DFT results

PBEsol predicts that a substitutional Pd impurity at the Fe site in iron hemiboride (I4/mcm) (1 out of 16) has an a-axis lattice constant of 5.020 angstrom, a cell length c of 4.208 angstrom, a ⟨d⟩ from the doped site to its 15 NNs of 2.518 angstrom and a volume change per atom of 2.759 %.
HSE06 predicts that a 2D form of molybdenum(IV) telluride (P-6m2) (number of layers: 1) has a CBM depth below vacuum of 3.69 eV. Experimentally, MoTe2 (P63/mmc) has an electron affinity of 4.14 eV (film, 5.6 nm, UPS valence edge combined with the Tauc gap).
HISS predicts that a substitutional N impurity at the O site (site 2 of 3) in Cu3Sr2O5 (Cmmm) (1 out of 20) has a density of states N(E) averaged over approximately E_F ± 0.4 eV of 0.125 states/eV per atom.
r2SCAN predicts that AlCo2Ir (P4/mmm) has an a-axis lattice constant of 2.621 angstrom, a cell length c of 6.925 angstrom, a density ρ of 11.76 g/cc, a mean NN distance of 2.529 angstrom and a minimum interatomic distance of 2.521 angstrom.